First-principles data

- melilite-type Nd$_{2}$Be$_{2}$SiO$_{7}$, (100) face, 3.7 Å film: DFT-HSE06 calculated band gap 4.9 eV
- Ta2V3W (space group R-3m), neutral Ta vacancy, 24-atom cell, from the pure elements: DFT-HSE06 (remark: doubtful: it includes the strain energy of another functional's geometry) formation energy 7.9 eV
- MnHfAs$_{2}$ (manganese hafnium arsenide) (space group P-3m1): DFT-r2SCAN density of states within about 0.4 eV of the Fermi level 0.328 states/eV per atom, spin polarisation near the Fermi level 2.48 %, largest spin moment on one atom 4.124 μB
- Sn$_{4}$ZrS$_{7}$Se$_{3}$ (space group P3m1), P$_{Se}$ (site 1 of 3), 1 in 9: rVV10 (remark: doubtful: the moment doesn't fit the electron count, so bands are partly filled on this k-mesh) net spin moment of the cell 0.750 μB, largest spin moment on one atom 0.192 μB
- MnCoO$_{4}$ (manganese cobalt oxide) (space group Imma), (110) face, 4.0 Å film: DFT (LDA) work function 6.0 eV
- Pd5Zn (space group P-62m), (10-10) surface, 16.3 Å film: MS-B86bl work function 4.5 eV
- In5AlN4As2 (space group P3m1), Sn substituting for In (site 1 of 5), 1 in 15: DFT-HSE06 (remark: doubtful: it includes the strain energy of another functional's geometry) substitution energy 0.5 eV
- Sn$_{3}$AsTe$_{2}$, (110) film, about 12 Å thick (on the ordered crystal's own axes), with Ti for the outermost Sn: HSE12s (remark: doubtful: this k-mesh is coarse for a metal) work function 4.5 eV
- monoclinic indium digermanate, Ta$_{In}$, 16.7% Ta: DFT-r2SCAN calculated widest gap near the Fermi level 2.589 eV, calculated gap between filled and empty levels 0.000 eV; vs measured: undoped In2Ge2O7 (C2/m): band gap = 4.43 eV
- TiTa$_{8}$ intermetallic (space group I4/mmm), (100) face, 14.7 Å film: DFT-r2SCAN mean distance to the nearest neighbour 2.794 Å, distance between the film's outermost nuclei 12.79 Å, shortest distance between two atoms 2.722 Å
- Sc$_{3}$Zr$_{3}$FeBi$_{2}$ intermetallic (space group P-62m): MGGAC density of states within about 0.4 eV of the Fermi level 1.071 states/eV per atom
- Si$_{4}$CGe$_{3}$ (space group P3m1): GFN1-xTB (tight binding) density of states within about 0.4 eV of the Fermi level 0.148 states/eV per atom
- Nb$_{3}$CN$_{2}$ (space group P-6m2), neutral V$_{Nb}$ (site 3 of 3), 48-atom cell, from the pure elements: r2SCAN+SOC (remark: doubtful: it includes the strain energy of another functional's geometry) formation energy 4.1 eV
- Fe$_{2}$Co intermetallic (space group P-6m2), (11-20) face, 6.1 Å film: HSEsol (remark: doubtful) work function 4.0 eV
- TiGeO4 (space group Cm), neutral O vacancy (site 7 of 8), 36-atom cell: DFT-r2SCAN mean outward shift of the defect site's first shell of neighbours 0.102 Å, largest shift of a host atom 0.709 Å
- In$_{6}$N$_{5}$As (space group P3m1), neutral V$_{In}$ (site 2 of 6), 36-atom cell, from the pure elements: DFT-r2SCAN (remark: doubtful: two programs disagree under PBEsol) formation energy 0.0 eV
- Nb$_{3}$Ir intermetallic (space group Pm-3n), Sb$_{Ir}$, 25% Sb: DFT-HSE06 density of states within about 0.4 eV of the Fermi level 0.732 states/eV per atom
- ordered In$_{0.25}$Ga$_{0.75}$Se (space group Pm-3m): DFT-r2SCAN (remark: doubtful) energy of mixing from InSe and GaSe in the Fm-3m structure 16.45 meV/atom
- Y$_{4}$ZnAl$_{3}$ intermetallic (space group P4/mmm), (110) face, 5.0 Å film: DFT-PBEsol surface energy 1.2 J/m²
- Pd$_{5}$Sn intermetallic (space group C2/m), (100) face, 16.5 Å film: DFT-PBEsol surface energy 1.8 J/m²
- Ra$_{2}$ZrO$_{4}$ (radium zirconium oxide) (space group I4/mmm): DFT-r2SCAN formation energy -3.3 eV per atom
- hexagonal close-packed nickel: DFT (LDA) density of states within about 0.4 eV of the Fermi level 1.698 states/eV per atom, spin polarisation near the Fermi level -64.88 %, largest spin moment on one atom 0.632 μB; vs measured: Ni (Fm-3m): ordered moment = 0.6 μB (for Ni, reduced to saturation at 0 K)
- Mg6Sn5Bi (space group C2/m), neutral Sn vacancy (site 1 of 3), 24-atom cell: DFT-r2SCAN density of states within about 0.4 eV of the Fermi level 0.385 states/eV per atom
- ordered Cd$_{0.25}$Zn$_{0.75}$S$_{0.75}$Te$_{0.25}$ (space group P3m1), Al$_{Cd}$ (next to 1 S and 3 Te), 1 in 6: r2SCAN+SOC (remark: doubtful: it includes the strain energy of another functional's geometry) substitution energy 0.5 eV